Calculated properties

Crystal	Symmetry	Case	Theory	Remark	Result	experimental value
Ag<sub>2</sub>CuPSe<sub>4</sub>	I-4, no. 82	-	r2SCANh	-	magnetic moment per atom 0.0 μB/atom	-
GdYPt	Pnma, no. 62	-	r2SCAN	-	surface energy of the most stable facet and termination 0.97 J/m^2; WF of the most easily formed facet in its most stable termination 2.91 eV	-
Ba3GeCl2	Immm	-	HSE06	-	calculated band gap 0.0 eV	-
KGd<sub>2</sub>CuSe<sub>4</sub>	Cmcm, no. 63	neutral selenium vacancy defect (VSe)	r2SCAN+rVV10	-	ΔM<sub>tot</sub> per vacancy 0.00 Bohr magnetons	-
Tb<sub>4</sub>Se<sub>5</sub>	I4/m, no. 87	-	r2SCAN+rVV10	-	formation energy -2.2 eV atom⁻¹	-
TiCu3Al	R-3m	-	r2SCAN	-	magnetic moment per atom 0.2 μB/atom	-
Sm<sub>3</sub>NiSi<sub>2</sub>	Pnma, no. 62	-	r2SCAN	-	cell volume per atom 23 A^3/atom	-
Pd<sub>7</sub>In	I4/mmm, no. 139	palladium self-interstitial (Pd<sub>i</sub>)	r2SCAN	with the framework broken	E<sub>bind</sub> (single Pd interstitial) -3.63 eV	-
NiRuCuSi	F-43m, no. 216	-	r2SCAN	-	K<sub>0</sub> 240 GPa	-
ordered AgGaTe<sub>0.5</sub>S<sub>1.5</sub>	C2, no. 5	-	r2SCAN+rVV10	-	density 5.18 g/cm³; energy relative to competing phases 24 meV/atom; atomisation energy per atom 3.52 eV atom⁻¹	-
Al<sub>4</sub>SiC<sub>4</sub>	P6<sub>3</sub>mc, no. 186	-	HSE06	-	calculated minimum direct band gap 2.23 eV	smallest direct gap = 3.2 eV (hexagonal wurtzite-type Al4SiC4, phase modulated spectroscopic ellipsometry)
ordered In<sub>0.125</sub>Al<sub>1.875</sub>SiSe	C2, no. 5	-	r2SCANh	-	magnetic moment per atom 0.0 μB/atom	-